Computed values

At the hybrid DFT (HSE06) level, CaBiO2(NO2) (Cm) shows a theoretical minimum direct band gap of 3.90 eV, a density ρ of 5.16 g/cm3 and an energy relative to competing phases of 67 meV/atom.
According to hybrid DFT (HSE06), RbNa3O2 (#129) has a theoretical minimum direct band gap of 3.34 eV.
According to hybrid DFT (HSE06), Tl2Cd2ICl5 (#44) has a theoretical minimum direct band gap of 2.92 eV.
According to DFT-PBE, gamma-manganese(III) oxyhydroxide has a theoretical minimum direct band gap of 1.18 eV.
At the DFT (r2SCAN) level, CsNa2BO3 (#59) shows a theoretical minimum direct band gap of 4.33 eV.
At the hybrid DFT (HSE06) level, TlCu3S2 (C2/m) shows a theoretical minimum direct band gap of 1.32 eV.
At the hybrid DFT (HSE06) level, Rb3Bi2F9 (P-3m1) shows a theoretical minimum direct band gap of 5.46 eV.
According to hybrid DFT (HSE06), KLa2CuS4 (#12) has a theoretical minimum direct band gap of 0.88 eV.
According to hybrid DFT (HSE06), NaRaSeF (#129) has a theoretical minimum direct band gap of 3.41 eV, a density ρ of 5.58 g/cm3 and an energy relative to competing phases of 36 meV/atom.
At the hybrid DFT (HSE06) level, UFe4P12 (#204) shows a theoretical minimum direct band gap of 1.27 eV. Experiment gives UFe4P12 (Im-3) a band gap of 0.05 eV (filled skutterudite, single crystal, transport gap from exp(Eg/2kT) fit, resistivity vs temperature).
According to hybrid DFT (HSE06), silver tungsten oxide (#42) has a theoretical minimum direct band gap of 2.47 eV, a density ρ of 7.62 g/cm3 and an energy relative to competing phases of 85 meV/atom. In the lab, Ag2WO4 (Fd-3m) shows a band gap of 3.21 eV (powder, diffuse reflectance). In the lab, Ag2WO4 (high-temperature, Pnn2) shows a density of 7.88 g/cm³.
At the hybrid DFT (HSE06) level, ZrTi2N3I3 (Pmmn) shows a theoretical minimum direct band gap of 1.11 eV.
At the hybrid DFT (HSE06) level, NaLiAu2S4 (#12) shows a theoretical minimum direct band gap of 1.96 eV, a density ρ of 5.37 g/cm3 and an energy relative to competing phases of 50 meV/atom.
According to hybrid DFT (HSE06), FrLaS2 (R-3m) has a theoretical minimum direct band gap of 3.45 eV.
According to hybrid DFT (HSE06), orthorhombic calcium tin oxide has a theoretical minimum direct band gap of 4.29 eV.
According to hybrid DFT (HSE06), HgZn(SeCN)4 (#82) has a theoretical minimum direct band gap of 3.65 eV.